rhombohedral CdMg₂S₂Se (space group R3m), at 2 GPa; HSE06; theoretical minimum direct energy gap: 2.642 eV
kesterite copper zinc tin selenide, under +1.5% shear between [110] and [001]; HISS; theoretical minimum direct energy gap: 1.401 eV; energy relative to the unstrained structure: 0.651 meV per atom; τ: 0.600 GPa [experimental value: unstrained Cu2ZnSnSe4 (tetragonal, I-4): band gap 1.0 eV]
tetragonal silver gallium diselenide (space group P-4m2); LAK; theoretical minimum direct energy gap: 0.586 eV [experimental value: AgGaSe2 (I-42d): band gap 1.76 eV (single crystal, 295 K, optical absorption edge)]
rhombohedral Cs₂K₂ZnSb₂ (space group R-3m); DD-r²SCANH; theoretical minimum direct energy gap: 2.296 eV
tetragonal Cd₃SnTe₄ (space group I-42m), lattice fixed to that of Zn₃SnTe₄; B1WC; theoretical minimum direct energy gap: 1.728 eV
NaNbOCl4 (space group C2); HSE06+D3(BJ); theoretical minimum direct energy gap: 3.697 eV
monoclinic KGaSe₂ (space group C2/c); HSE06; theoretical minimum direct energy gap: 3.427 eV
chalcopyrite magnesium silicon diphosphide, uniaxial strain ε = +3% along [100]; HSE06; theoretical minimum direct energy gap: 1.877 eV [experimental value: unstrained MgSiP2 (chalcopyrite, I-42d): band gap 2.34 eV (UV-vis-NIR transmittance)]
triclinic ScSbS₂ (space group P1), lattice fixed to that of ScBiS₂; LDA; theoretical minimum direct energy gap: 1.036 eV
rhombohedral ordered CaS₀.₅Se₀.₅ (space group R3m); DD-PBE0; theoretical minimum direct energy gap: 4.109 eV
tetragonal YBiO₂I₂ (space group P4mm); HSE06+D3(BJ); theoretical minimum direct energy gap: 3.189 eV; reciprocal of the direction-averaged inverse hole effective mass: 0.598 m₀; shear modulus (VRH average): 28.97 GPa; Hill-averaged Young's modulus: 70.86 GPa; C11: 130.9 GPa; C12: 40.11 GPa
orthorhombic Rb₂Cu₂HfS₄ (space group C222), [001] axis strained by +3%, remaining dimensions unchanged; HSEsol; theoretical minimum direct energy gap: 3.493 eV; energy relative to the unstrained structure: 4.903 meV per atom; stress along the uniaxial loading direction (positive for tension): 2.138 GPa
trigonal In₂GaAs₃ (space group P3m1), lattice fixed to that of In₂GaP₃; HSE06; theoretical minimum direct energy gap: 0.917 eV
monoclinic InGaAl₄P₂As₄ (space group Cm), +2% equibiaxial strain in (100); LC-ωPBE; theoretical minimum direct energy gap: 6.718 eV
tetragonal zirconium oxide sulfide; r2SCAN; theoretical minimum direct energy gap: 1.189 eV
alpha-gallia, +3% equibiaxial strain in (10-10); HSE06; theoretical minimum direct energy gap: 4.215 eV [experimental value: unstrained Ga2O3 (corundum, R-3c): smallest direct gap 5.32 eV]